crystal; space group; system; measured; method; remark; ω_max(Γ) [cm-1]
L10 MnAl; -; -; -; HSE; "doubtful; without LO-TO splitting"; 265
ZrSe3; P21/m; biaxially strained by -3% in the (001) plane; unstrained ZrSe3 (monoclinic quasi-1D ZrSe3, P21/m): highest zone-centre phonon = 302 cm⁻¹ (300 K, Raman scattering); r2SCAN+D3(BJ); without LO-TO splitting; 298
LaNiAs; P63/mmc; -; -; PET-OMat-S (machine-learned potential); without LO-TO splitting; 220
ZrInSeS; R3m; -; -; HSE; without LO-TO splitting; 319
Mn5Fe; Cmmm; -; -; GGA-PBEsol; "doubtful; without LO-TO splitting"; 301
Hf3Zn2Sn; P4/mmm; -; -; GGA-PBEsol; without LO-TO splitting; 189
Ag3VTe4; P-43m; biaxially strained by +2% in the (110) plane; -; AM05; without LO-TO splitting; 261
CoPt3Al4; R3; at 1.5 GPa; -; EAM (force field); without LO-TO splitting; 328
ZnMoO4; P21/c; -; ZnMoO4 (P2/c): highest zone-centre phonon = 878 cm⁻¹ (powder, FT-Raman); HSE; without LO-TO splitting; 1038
FeCo4Ga3; P4/mmm; -; -; GGA-PBEsol; without LO-TO splitting; 287
CsSnGaF6; P1; -3.6% [001] uniaxial strain; -; PET-MAD-S 1.6+D3(BJ) (machine-learned potential); "doubtful: this method may have relaxed the cell to another structure than the given one; without LO-TO splitting"; 570
SrInN; P4/nmm; -; -; HSE; without LO-TO splitting; 630
WC-type ZrS; -; biaxially strained by +2% in the (10-10) plane; -; HSE; without LO-TO splitting; 322
LaAuGa6; P4/mmm; P = 15 GPa; -; PET-OMAD-S (machine-learned potential); without LO-TO splitting; 315
chalcopyrite AgAlS2; I-42d; -1% [001] uniaxial strain; -; r²SCAN; without LO-TO splitting; 443
LaFBr2; P63/mmc; -; -; PET-MAD-S 1.6+D3(BJ) (machine-learned potential); without LO-TO splitting; 303
TiNi2; Cmcm; +2% [010] uniaxial strain; -; HISS; without LO-TO splitting; 300
NbPt; Amm2; -; -; r²SCAN; without LO-TO splitting; 213
L21 Co2FeAl; -; biaxially strained by -3% in the (001) plane; -; EAM (force field); without LO-TO splitting; 339
BaHOBr; P63mc; -; -; HSEsol+SOC; without LO-TO splitting; 3781
AuIn2SnBi; P3m1; -; -; r²SCAN; without LO-TO splitting; 133
ZnSc2SnN4; I-4; -; -; MACE-MPA-0+D3(BJ) (machine-learned potential); without LO-TO splitting; 587
Ir4CuAl3; P4/mmm; -; -; GGA-PBEsol; without LO-TO splitting; 428
In4GaP3Sb2; R3m; at 8 GPa; -; r²SCAN; without LO-TO splitting; 366
ZnAu2Sn; Fm-3m; -; -; GGA-PBEsol; without LO-TO splitting; 107
Cr3Si-type Nb3Pt; -; -; -; r²SCAN; without LO-TO splitting; 258
Li2O; Fm-3m; +4.5% uniaxial strain along [001], other dimensions held; unstrained Li2O (antifluorite, Fm-3m): highest zone-centre phonon = 520 cm⁻¹ (powder, Raman spectroscopy); rigid-ion Morse (force field); without LO-TO splitting; 498
LaLuPt2; Amm2; -; -; GGA-PBEsol; without LO-TO splitting; 139
PbHgS2; Pmn21; P = 1 GPa; -; r²SCAN; without LO-TO splitting; 272
Ba4BiAsO8; Cmmm; +1.5% [100] uniaxial strain, lateral dimensions fixed; -; HSE; without LO-TO splitting; 673
Ca2PtH4; I4/mmm; -; -; PET-OMat-S (machine-learned potential); without LO-TO splitting; 2010
CaP3; C2/m; -; -; HSE; without LO-TO splitting; 477